Measurements on AgTlSe2 (phase not stated) find a band gap of 0.72 eV. Calculations on AgTlSe2 (silver thallium selenide) in I-4m2 with r2SCAN+D4 yield a calculated band gap Eg of 0.00 eV. As measured, V2O3 (R-3c) has a formation enthalpy of -1219.4 kJ/mol (298 K). With LDA, we obtain for V2O3 (vanadium oxide) in R-3m a formation energy from the elements of -2.15 eV atom⁻¹. Experiment gives Ni (Fm-3m) a volume of 10.94 Å³/atom (diffraction). With PBEsol, we obtain for Ni a mean atomic volume of 10.4 Å³ per atom. Experimentally, Zr2Co2In (P4/mbm) has a = 7.205, c = 3.316 Å (powder, X-ray diffraction). Calculations on Zr2Co2In intermetallic in P4/mbm with PBE yield a D_calc of 8.064 g cm⁻³, a nearest-neighbor distance averaged over all atoms of 2.673 angstrom, an a-axis length of 7.231 angstrom, a lattice parameter c of 3.270 angstrom and an average Co-site bond length (9 nearest neighbors) of 2.713 angstrom. With PBE, we obtain for Li2TaNbO6 (lithium tantalum niobium oxide) in R3 (under biaxial strain of +3% in the (0001) plane) a strain energy Es of 11.49 meV/atom and a mean biaxial stress (tension positive) of 5.637 GPa. With PBEsol, we obtain for Ge2BiSb3Se8 in Pm a mean atomic volume of 26.3 Å³ per atom. With PBE, we obtain for Na2TeO in P-6m2 (pressure: 5 GPa) a mean atomic volume of 18.6 Å³ per atom. When unstrained NaMo6Se8 (R-3) is measured, the volume is 20.66 Å³/atom (300 K, diffraction). Calculations on Chevrel-phase NaMo6Se8 (under biaxial strain of +2.4% in the (0001) plane) with PBEsol yield a mean atomic volume of 21.0 Å³ per atom.